Computed values

orthorhombic AlBMn2 in Pmn2_1 by MACE-MPA-0 (machine-learned potential) (remark: without LO-TO splitting) -> top zone-centre optical mode 596 cm^-1
Na2LaLuS4 in C2/m by MACE-MPA-0 (machine-learned potential) (remark: without LO-TO splitting) -> top zone-centre optical mode 265 cm^-1
trigonal ordered HgS0.5Se0.5 in P3m1, under biaxial strain of -3% in the (0001) plane by SevenNet-0 (machine-learned potential) (remark: without LO-TO splitting) -> top zone-centre optical mode 236 cm^-1
zinc-blende indium arsenide in F-43m by DFT (PBEsol) (remark: without LO-TO splitting) -> top zone-centre optical mode 208 cm^-1; vs measured: highest zone-centre phonon 217 cm⁻¹ (at room temperature, by Raman scattering)
rutile (titanium dioxide), under biaxial strain of -1% in the (001) plane by DFT (PBEsol) (remark: without LO-TO splitting) -> top zone-centre optical mode 813 cm^-1; vs measured: unstrained TiO2 (rutile, P42/mnm): highest zone-centre phonon 826 cm⁻¹ (B2g, highest Raman-active mode)
orthorhombic Fe2Ni3Pt3 in Cmmm by MACE-MPA-0 (machine-learned potential) (remark: without LO-TO splitting) -> top zone-centre optical mode 219 cm^-1
AlB2-type titanium diboride in P6/mmm, at 16 gigapascals by DFT (r2SCAN) (remark: without LO-TO splitting) -> top zone-centre optical mode 956 cm^-1
rhombohedral AsBiSTe2 in R3m by DFT (LDA) (remark: without LO-TO splitting) -> top zone-centre optical mode 212 cm^-1